Computed values

Crystal & Symmetry & System & Theory & Remark & Result & experiment \\
\hline
Pt2AgZn & Pmmm & +2% biaxial strain in the (100) plane, other dimensions held & DFT (PBEsol) & without LO-TO splitting & top zone-centre optical mode 181 cm^-1 & - \\
VSiC2 & P3m1, #156 & - & DFT (PBE) & - & mean atomic volume 11.0 A^3/atom & - \\
lead indium niobate & P4/mmm, #123 & - & AM05 & - & mean atomic volume 13.8 A^3/atom & - \\
SnSiC2 & P3m1 & +2.4% biaxial strain in the (0001) plane & hybrid DFT (HSE06) & - & calculated minimum direct energy gap 2.509 eV & - \\
ordered ZnS0.5Se0.5 & R3m, #160 & at 1 gigapascals & DFT (PBE) & - & calculated minimum direct energy gap 1.557 eV & - \\
ordered NiSi0.125Ge0.875 & Pm, #6 & biaxial ε_∥ = +2.4%, (001) plane & DFT (PBEsol) & - & mean atomic volume 13.2 A^3/atom & - \\
zinc-blende indium phosphide & F-43m, #216 & under uniaxial strain of -3% in the [110] direction, other dimensions fixed & Vashishta (force field) & - & energy difference ΔE with respect to the unstrained lattice 8.655 meV/atom; uniaxial normal stress (compression negative) -3.729 GPa & - \\
chromium niobate & Cmcm, #63 & - & PET-OMat-S+D3(BJ) (machine-learned potential) & not the ground state & softest optical mode frequency at q = 0 (negative if unstable) 133.0 cm^-1 & - \\
AgCuO & Cmcm, #63 & biaxial ε_∥ = +3%, (100) plane & DFT (PBEsol) & - & maximum distance from O to its first-shell neighbors 1.828 Å; ε_⊥ (normal to the (100) plane) -2.424 % & - \\
nickel disilicide & Fm-3m, #225 & - & PET-OMat-S (machine-learned potential) & - & G_VRH 39.30 GPa; modulus of elasticity (Hill average) 107.9 GPa; c11 178.3 GPa; c12 122.8 GPa; c44 49.60 GPa; Poisson's ratio from the Hill-averaged bulk and shear moduli 0.373 & - \\
Rb2HgF4 & I4/mmm, #139 & - & AM05 & - & m_h* (harmonic average over directions) 0.843 m₀ & - \\
Al3BiAs2O12 & C2, #5 & - & DFT (PBE) & - & density 3.809 g/cm³; mean distance to the closest neighbouring atom 1.748 Å; cell length a 9.105 Å; b-axis length 5.130 Å; c lattice constant 11.79 Å; interaxial angle β in the conventional cell 90.22 degrees & - \\
ordered Sn0.5Ge0.5S & R-3m, #166 & - & PBE+D2 & - & mean atomic volume 21.4 A^3/atom & - \\
W3MoSe6Te2 & Pm & - & HSE06@PBE & - & calculated band gap 1.17 eV & - \\
lonsdaleite (C) & P63/mmc & at 8 GPa & DFT (PBEsol) & - & cell length a 2.487 Å; c lattice constant 4.140 Å; density 3.599 g/cm³; mean distance to the closest neighbouring atom 1.527 Å; minimum first-shell distance around C 1.527 Å; maximum distance from C to its first-shell neighbors 1.550 Å & C (P63/mmc) at ambient pressure: a = 2.49, c = 4.144 Å (diffraction); C (phase not stated) at ambient pressure: density 3.5 g/cm³ (293 K, higher of two allotrope values) \\
In2BiBr & Imm2 & +2.25% biaxial strain in the (001) plane, other dimensions held & PET-OMat-S (machine-learned potential) & doubtful: it relaxed to a cell whose proportions differ from the given one's by over 8% & energy difference ΔE with respect to the unstrained lattice 7.226 meV/atom; average of the two in-plane principal stresses (tension taken as positive) 1.504 GPa & - \\